Calculated properties

Q: What does DFT-PBE give for PtPd3Si3Ge (space group Cc) (remark: doubtful: it includes the strain energy of another functional's geometry)?
A: The energy of mixing from PtPd3Si4 and PtPd3Ge4 in the Cmc21 structure is 14.29 meV/atom.

Task: estimate the MACE-MPA-0 (machine-learned potential) result for a neutral zinc-site vacancy in Sc2ZnSiO6 (space group #14) (40-atom simulation cell, with respect to the elemental phases).
Answer: formation energy 3.51 eV

Task: estimate the DFT-PBE result for an alpha-Pt2Si(100) slab (slab thickness = 4.0 Å).
Answer: mean distance to the nearest neighbour 2.432 Å, distance between the film's outermost nuclei 1.983 Å and shortest distance between two atoms 2.432 Å

Q: What does PET-OMat-S (machine-learned potential) give for zinc-blende InAs (space group #216)?
A: The longitudinal speed of sound in a polycrystal is 3.969 km/s, the transverse speed of sound in a polycrystal is 2.212 km/s and the elastic Debye temperature is 236.8 K.
In experiments on InAs (F-43m), the longitudinal speed of sound is 4.28 km/s, the transverse speed of sound is 2.35 km/s and the Debye temperature is 250.9 K (zincblende, 0 K, calorimetric).

Task: estimate the DFT-r2SCAN result for a neutral Nb-on-Ta antisite in Ta2Nb3N5 (space group P-6m2) (40-atom cell).
Answer: mean outward shift of the defect site's first shell of neighbours 0.013 Å and largest shift of a host atom 0.014 Å

Q: What does DFT-PBE give for the (110) surface of zinc-blende GaAs (space group F-43m) (12.2 Å film)?
A: The mean distance to the nearest neighbour is 2.473 Å, the distance between the film's outermost nuclei is 10.66 Å and the shortest distance between two atoms is 2.457 Å.

Task: estimate the DFT-PBE result for a SnSiO4(100) slab (space group #4) (slab thickness = 4.6 Å).
Answer: surface energy 0.38 J/m2

Q: What does DFT-r2SCAN give for the (001) surface of rock-salt ZrN (space group Fm-3m) (6.8 Å film)?
A: The calculated band gap is 0.00 eV.
Measurements on bulk ZrN (Fm-3m) find a band gap of 0 eV (a metal, no gap).

Task: estimate the DFT-r2SCAN result for IrPtSi2 (space group #31).
Answer: calculated band gap 0.00 eV

Q: What does DFT-PBEsol give for a film with its surfaces parallel to the (11-20) planes of Zr (thickness of about 8 Å, with substitution of the outermost Zr by Nb)?
A: The work function is 4.17 eV.

Task: estimate the rev-vdW-DF2 result for SnGeSSe (space group #11).
Answer: volume 24.2 Å³/atom

Task: estimate the PET-OMAD-S (machine-learned potential) result for a Bi2O2Se(101) slab (space group #139) (slab thickness = 7.4 Å).
Answer: surface energy 0.49 J/m2

Task: estimate the WC result for a Rh(111) slab (space group #225) (slab thickness = 8.9 Å).
Answer: density of states within about 0.2 eV of the Fermi level 1.621 states/eV per atom

Task: estimate the WC result for Heusler MnNi2Sb (space group #225).
Answer: density of states within about 0.2 eV of the Fermi level 0.552 states/eV per atom, mean Fermi velocity 4.540 10⁵ m/s, spin polarisation near the Fermi level -10.64 % and largest spin moment on one atom 3.456 μB

Task: estimate the DFT-PBE result for a rock-salt HfC(001) slab (space group #225) (slab thickness = 9.3 Å).
Answer: mean distance to the nearest neighbour 2.273 Å, distance between the film's outermost nuclei 6.981 Å and shortest distance between two atoms 2.228 Å

Task: estimate the DFT-r2SCAN result for a nitrogen substitutional on oxygen (site 4 of 4) in BaSrTi2O6 (space group #38) (16.7% N doping).
Answer: net spin moment of the cell 1 μB and largest spin moment on one atom 0.634 μB